Computed values

Formula; Space group; Case; Functional; Result; measured
LaBiO2I2; -; Sn substituting for Bi in a sheet, 1 in 4; GGA-PBE; "lattice parameter a 4.095 Å; separation of the outermost nuclei along the surface normal 6.236 Å; average nearest-neighbor distance at the 4-coordinate dopant site 2.290 Å; change in the in-plane area per atom -0.604 %"; -
MgPbO2; P4/nmm; -; GGA-PBEsol; "lattice parameter a 3.979 Å; c 9.104 Å; density ρ 6.072 g/cm^3; nearest-neighbor distance averaged over all atoms 2.155 Å; minimum interatomic distance 1.990 Å"; -
Cu; -; substitutional Ni atom, sublattice concentration 1/27; GGA-PBEsol; "lattice parameter a 3.563 Å; average nearest-neighbor distance at the 12-coordinate dopant site 2.511 Å; volume change per atom -0.412 %"; -
monoclinic FeTi2S4; No. 12; -; GGA-PBEsol; "lattice parameter a 12.24 Å; lattice constant b 3.319 Å; c 5.671 Å; density ρ 4.527 g/cm^3; nearest-neighbor distance averaged over all atoms 2.294 Å; conventional unit-cell parameter β 117.0 degrees"; a = 5.95, b = 3.421, c = 11.497 Å (monoclinic Cr3S4-type, 300 K, I12/m1 setting, powder X-ray diffraction, on the paper's own axes), density = 3.95 g/cm³ (heideite)
BiSb3Se2Te4; Cm; -; PBE+D3(BJ); "lattice parameter a 19.79 Å; lattice constant b 4.215 Å; c 7.310 Å; density ρ 6.821 g/cm^3; nearest-neighbor distance averaged over all atoms 2.988 Å; conventional unit-cell parameter β 97.03 degrees"; -
monoclinic TaSbO5; No. 6; -; GGA-PBE; "lattice parameter a 3.895 Å; lattice constant b 3.863 Å; c 6.817 Å"; -
1T-HfS2; No. 164; Sb atom occupying a Hf lattice site, sublattice concentration 1/9; PBE+D3(BJ); "lattice parameter a 3.626 Å; c 5.758 Å; average nearest-neighbor distance at the 6-coordinate dopant site 2.598 Å; volume change per atom 0.897 %"; -
hexagonal HgS; No. 186; at a (0001) biaxial strain of +0.75%; GGA-PBEsol; "lattice parameter a 4.196 Å; c 13.51 Å"; -